Computed values

| Crystal | Symmetry | Case | Method | Calculated band gap [eV] | measured |
|---|---|---|---|---|---|
| CuZnGaSe3 | Cm | (010) surface, 4.0 Å film | HISS | 3.08 | - |
| Sc8C2Bi3Pb | Amm2 | - | hybrid DFT (HSE06) | 0.00 | - |
| FePt4Zn | P4/mmm | (110) surface, 7.7 Å film | hybrid DFT (HSE06) | 0.00 | - |
| RbK2PtO4 | I-4m2 | - | BEEF-vdW | 0.00 | - |
| barium disulfide | C2/c | - | rev-vdW-DF2 | 1.40 | BaS2 (C2/c): band gap = 2.7 eV (film, 295 K, optical transmission) |
| K2SbBr5 | C2 | - | hybrid DFT (HSE06) | 2.19 | - |
| Ta5NbW6 | Immm | (001) surface, 6.8 Å film | DFT-PBEsol | 0.00 | - |
| Cd4ZnS5 | R3m | - | HISS | 2.66 | - |
| Sc2TiZn3 | P4/mmm | - | HSEsol | 0.00 | - |
| (11-20)-oriented AlBN2 surface | R3m | slab thickness = 4.3 Å | sX-LDA | 2.04 | - |
| (11-20)-oriented CaSb surface | R3m | slab thickness = 9.7 Å | hybrid DFT (HSE06) | 0.39 | - |
| Zr3RuLiZn | I4/mmm | - | hybrid DFT (HSE06) | 0.00 | - |
| Nb2IrAl3 | - | thin film exposing the (10-10) face, ≈9-Å-thick layer, indices in the ordered crystal's lattice basis | hybrid DFT (HSE06) | 0.00 | - |
| (11-20)-oriented TaMo2C surface | P63/mmc | slab thickness = 7.5 Å | DFT-PBEsol | 0.00 | - |
| gallium(III) sulfide | Cmc21 | nanosheet, thickness 1 layer | HSE06+D3 | 3.00 | bulk Ga2S3 (monoclinic, Cc): band gap = 3.05 eV (single crystal, 300 K, thermoreflectance) |
| (1 1 0)-oriented Rb2TeO2F4 surface | C2/m | slab thickness = 5.2 Å | hybrid DFT (HSE06) | 5.25 | - |
| MoReS4 | Pc | sheet, 1 layer | DFT (r2SCAN) | 0.00 | - |
| (1 0 0)-oriented RuWO5 surface | Pmma | slab thickness = 9.6 Å | hybrid DFT (HSE06) | 0.00 | - |
| Na2LiRhH6 | Fm-3m | - | DFT-PBEsol | 2.99 | - |
| (1 0 0)-oriented HfTi2SiO8 surface | Imm2 | slab thickness = 9.6 Å | DFT (LDA) | 1.27 | - |
| TiNb3Al12 | Im-3m | - | DFT (r2SCAN) | 0.00 | - |
| CoMg2In2 | P4/mmm | - | mBEEF | 0.00 | - |
| Ti4Ni2P3 | Amm2 | (010) surface, 10.7 Å film | hybrid DFT (HSE06) | 0.00 | - |
| VMo | Pm-3m | - | DFT (r2SCAN) | 0.00 | - |